formula & space group & system & theory & remark & result & lab value \\
\hline
ScHf4N5 & I4/m & - & r²SCAN & - & magnetic moment per atom 0.00 μB/atom & - \\
AlZn & R$\bar{3}$m & - & r²SCAN & - & crystallographic density D$_{x}$ 5.03 g/cm3; energy above the convex hull of competing phases 26 meV atom⁻¹; E$_{coh}$ per atom 2.51 eV atom⁻¹; total density of states (TDOS) at E$_{F}$ 0.29 per eV per atom & - \\
Ni$_{3}$Ge$_{2}$ & Pmma & - & GGA-PBEsol & - & magnetic moment per atom 0.00 μB/atom & - \\
InGaTeO6 & P42nm & - & r2SCAN+rVV10 & - & magnetic moment per atom 0.00 μB/atom & - \\
TlAs & F$\bar{4}$3m & - & r2SCAN+rVV10 & - & crystallographic density D$_{x}$ 7.68 g/cm3; E$_{coh}$ per atom 2.62 eV atom⁻¹; total density of states (TDOS) at E$_{F}$ 0.016 per eV per atom & - \\
Tm(HCO2)3 & R3m & - & r2SCAN+rVV10 & - & crystallographic density D$_{x}$ 4.31 g/cm3; energy above the convex hull of competing phases 120 meV atom⁻¹ & - \\
Rh$_{5}$KP$_{3}$ & Cmcm & - & r²SCAN & - & atomic volume 16.1 A^3/atom & - \\
Pt$_{4}$Cs$_{2}$Ge$_{3}$Si & Cmcm & - & RPBE & on (010) & electrochemical double layer capacitance per unit area at the RPBE level 11.1 μF/cm²; E$_{pzc}$ from RPBE -2.62 V & - \\
Ni$_{4}$Tb$_{3}$P$_{4}$ & Immm & - & r²SCAN & - & atomic volume 15.5 A^3/atom & - \\
Cu2HgSnTe4 & Pnma & no spin & r2SCAN+rVV10 & - & crystallographic density D$_{x}$ 6.67 g/cm3; E$_{coh}$ per atom 2.94 eV atom⁻¹ & Cu2HgSnTe4 (tetragonal, I-42m): density 6.66 g/cm³ (directly measured, not X-ray) \\
V$_{2}$MgRb$_{2}$Cs$_{4}$O$_{8}$Te & P$\bar{3}$m1 & - & r²SCAN & - & energy above the convex hull of competing phases 24 meV atom⁻¹ & - \\
RhMg$_{4}$LiF$_{12}$ & I4$_{1}$md & - & r²SCAN & - & shear modulus 46 GPa; E 119 GPa & - \\
Zr$_{2}$InLuN$_{2}$ & P6$_{3}$/mmc & - & r²SCAN & - & B$_{0}$ 155 GPa & - \\
Al$_{2}$Zn$_{2}$Mg$_{2}$LiNaTe$_{8}$(102) & P$\bar{4}$ & - & r²SCAN & - & specific surface energy 0.33 J m-2 & - \\
SnNa$_{2}$GeP$_{2}$(11$\bar{1}$) & Pm & - & r2SCAN+rVV10 & may be polar & specific surface energy 0.70 J m-2 & - \\
NbZn$_{2}$Cd$_{2}$Li$_{3}$S$_{8}$(111) & P$\bar{4}$ & - & r²SCAN & - & specific surface energy 0.47 J m-2 & - \\
Hf$_{4}$C$_{3}$O & Cmmm & - & r²SCAN & - & crystallographic density D$_{x}$ 12.94 g/cm3; energy above the convex hull of competing phases 25 meV atom⁻¹; E$_{coh}$ per atom 7.98 eV atom⁻¹; total density of states (TDOS) at E$_{F}$ 0.20 per eV per atom & - \\
NaAu2 & Fd-3m & (100) surface & r²SCAN & - & E$_{vac}$ − E$_{F}$ 3.86 eV & - \\
Ag2TaNbO6 & C2/m & - & r²SCAN & - & atomic volume 14.3 A^3/atom & - \\
Hf$_{3}$Cu$_{4}$O$_{8}$ & R$\bar{3}$m & - & r²SCAN & - & magnetic moment per atom 0.00 μB/atom & - \\
Tm3Pt2Ga9 & Immm & (123) surface & r²SCAN & - & E$_{vac}$ − E$_{F}$ 4.25 eV & - \\
PdFe$_{3}$ & Fm$\bar{3}$m & - & r²SCAN & - & E$_{f}$ 0.01 eV atom⁻¹ & - \\
BiMgK & Pnma & - & HSE & - & computed electronic band gap 0.69 eV & BiMgK (P4/nmm): band gap 0.02 eV (single crystal, 5.2 K, scanning tunnelling spectroscopy) \\
GaBeSiBN$_{4}$(103) & I$\bar{4}$ & - & r²SCAN & may be polar & specific surface energy 2.90 J m-2 & - \\